First-principles data

Formula  Symmetry  System  experiment  Functional  Remark  Result
perovskite SrTiO3 with 3 Sr replaced by Ba in a supercell of 4 formula units  -  lowest arrangement found, (001) film at -2% biaxial strain, space group P4mm  -  DFT-LDA  not checked against measurements; for one orientation of the dopants  calculated VBM–CBM gap 1.86 eV
Al–Sc co-doped polar o-phase Hf0.5Zr0.5O2 (Pca2_1) with Al on 6.25% and Sc on 6.25% of cation sites, compensated by vacancies on 3.12% of O sites  -  0 GPa, Hf14Zr14Al2Sc2O62 quasirandom supercell, single configuration  -  HSE06 on r²SCAN+rVV10 geometries  not checked against measurements; a more distorted form of the stress-free polar phase is lower  calculated VBM–CBM gap (counting any defect levels) 5.09 eV
polar orthorhombic (Pca21) ZrO2 with uncompensated vacancies on 3.12% of the O sites  -  (111) film at +2% biaxial strain, Zr32O62 cell  -  r²SCAN  not checked against measurements  calculated VBM–CBM gap (counting any defect levels) 1.51 eV
gadolinium and scandium co-doped monoclinic HfO2 (P21/c) on 6.25% and 6.25% of cation sites respectively, with 3.12% of O sites vacant for charge compensation  -  0 GPa, Hf28Gd2Sc2O62 quasirandom supercell, single configuration  -  GGA-PBEsol  not checked against measurements; 4f levels left out  calculated VBM–CBM gap (counting any defect levels) 3.85 eV
orthorhombic ScTbO3  No. 62  -  ScTbO3 (Pnma): band gap = 5.61 eV (film, ellipsometry)  r²SCAN+rVV10  this method missed its lab check; 4f levels left out  calculated VBM–CBM gap 5.07 eV
Zn/Mo co-doped rocksalt GaN with 6.25% Zn and 2.08% Mo on the cation sites  -  0 GPa, Ga44Zn3MoN48 quasirandom supercell, single configuration  -  DFT-LDA  the same calculation in HSE06 missed its lab check  calculated VBM–CBM gap (counting any defect levels) 0.54 eV
tetragonal (P42/nmc) ZrO2 with Ti on 6.25% of the cation sites  -  clamped to the polar phase's (001) plane at -2% biaxial strain, in its own lowest orientation, one quasi-random Zr30Ti2O64 cell  -  DFT-LDA  not checked against measurements  calculated VBM–CBM gap (counting any defect levels) 3.39 eV
antipolar orthorhombic (Pbca) ZrO2 with Li on 6.25% of the cation sites and compensating vacancies on 4.69% of the O sites  -  stress-free, one quasi-random Zr30Li2O61 cell  -  HSE06 on r²SCAN+rVV10 geometries  not checked against measurements  calculated VBM–CBM gap (counting any defect levels) 5.28 eV
polar o-Hf0.5Zr0.5O2 with 6.25% of the cations replaced by La and 1.56% of the O sites left vacant as compensation  -  (111) film, ε_xx = ε_yy = -3%, single SQS cell (Hf15Zr15La2O63), lowest unconstrained switching pathway found, 32 f.u. switched  -  HSE06 on r²SCAN+rVV10 geometries  -  calculated VBM–CBM gap (at the transition state) 4.66 eV
tetragonal (P42/nmc) Hf0.5Zr0.5O2 with Mn on 6.25% of the cation sites and compensating vacancies on 3.12% of the O sites  -  stress-free, one quasi-random Hf15Zr15Mn2O62 cell  -  HSE06 on r²SCAN+rVV10 geometries  not checked against measurements  calculated VBM–CBM gap (counting any defect levels) 4.06 eV
polar o-HfO2 with 6.25% of the cations replaced by Ca and 3.12% of the O sites left vacant as compensation  -  0 GPa, Hf30Ca2O62 quasirandom supercell, single configuration  -  r²SCAN+rVV10  not checked against measurements  calculated VBM–CBM gap (counting any defect levels) 4.00 eV
polar orthorhombic (Pca21) ZrO2 with Zn on 6.25% of the cation sites and compensating vacancies on 3.12% of the O sites  -  stress-free, one quasi-random Zr30Zn2O62 cell  -  HSE  not checked against measurements  calculated VBM–CBM gap (counting any defect levels) 5.20 eV
La,Nb-codoped polar orthorhombic Hf0.5Zr0.5O2 (Pca2₁) with 12.5% La and 12.5% Nb on the cation sites  -  0 GPa, Hf12Zr12La4Nb4O64 quasirandom supercell, single configuration  -  DFT-LDA  not checked against measurements  calculated VBM–CBM gap (counting any defect levels) 2.99 eV
O-deficient, Gd-doped monoclinic HfO2 (P21/c), 12.5% of cation sites holding Gd and 3.12% of O sites empty for charge neutrality  -  epitaxially strained to the (001) plane of the polar phase at 0% biaxial strain, in its own lowest-energy orientation, single Hf28Gd4O62 SQS  -  HSE06 on r²SCAN+rVV10 geometries  not checked against measurements; 4f levels left out  calculated VBM–CBM gap (counting any defect levels) 5.35 eV
orthorhombic CaHfO3  Pnma  -  -  HSE06 on r²SCAN+rVV10 geometries  -  calculated VBM–CBM gap 6.17 eV
8-formula-unit anatase TiO2 cell containing 1 Sc_Ti and 1 F_O  -  lowest arrangement found, stress-free, space group Cmm2  -  DD-PBE0 on r²SCAN+rVV10 geometries  not checked against measurements  calculated VBM–CBM gap 3.66 eV